{"compound": "B2NAs", "space_group": "P-4m2", "system": "-3% uniaxial deformation along [110]", "method": "revTPSS", "cell volume per atom [Å3/atom]": 9}
{"compound": "AuAgIn", "space_group": "F-43m", "method": "PET-OMat-S (machine-learned potential)", "polycrystalline shear modulus in the Voigt-Reuss-Hill approximation [GPa]": 0.59, "VRH-averaged elastic modulus E [GPa]": 1.77, "single-crystal elastic constant C11 [GPa]": 62.00, "single-crystal elastic constant C12 [GPa]": 61.68, "single-crystal elastic constant C44 [GPa]": 1.29, "isotropic Poisson ratio (VRH)": 0.495}
{"compound": "AlB2-type LuB2", "method": "PBE", "formation energy [eV per atom]": -0.7}
{"compound": "SnGeSi4", "space_group": "I-4m2", "system": "(001) biaxial strain, ε = +3%", "method": "PBEsol", "E_strain [meV atom⁻¹]": 16.05, "average in-plane stress (σxx + σyy)/2 (tensile > 0) [GPa]": 3.669}
{"compound": "zinc-blende GaSb", "space_group": "F-43m", "system": "+0.75% biaxial strain in the (110) plane", "method": "PBEsol", "polycrystalline shear modulus in the Voigt-Reuss-Hill approximation [GPa]": 30.53, "VRH-averaged elastic modulus E [GPa]": 75.87, "E_strain [meV atom⁻¹]": 0.781, "average in-plane stress (σxx + σyy)/2 (tensile > 0) [GPa]": 0.775, "isotropic Poisson ratio (VRH)": 0.242, "longitudinal sound velocity vl (polycrystalline) [km/s]": 4.033, "expt.": "unstrained GaSb (F-43m): Poisson's ratio 0.248 (isotropic average of measured elastic constants), longitudinal speed of sound 4.3 km/s; unstrained GaSb (zincblende, F-43m): shear modulus 35.4 GPa (isotropic polycrystal average), Young's modulus 88 GPa (isotropic polycrystal average)"}
{"compound": "YAg2Cd", "space_group": "Fm-3m", "system": "on the lattice of MgAg2Cd", "method": "r2SCAN", "D(E) averaged from about 0.2 eV below to about 0.2 eV above EF [states/eV per atom]": 0.566, "average band velocity magnitude at EF [10⁵ m/s]": 5.674}
{"compound": "Li3As", "space_group": "P63/mmc", "method": "B3LYP", "computed electronic band gap [eV]": 2.0}
{"compound": "antifluorite Be2B", "space_group": "Fm-3m", "method": "PET-OMAD-S (machine-learned potential)", "remark": "without LO-TO splitting", "highest optical phonon frequency at Γ [cm^-1]": 708}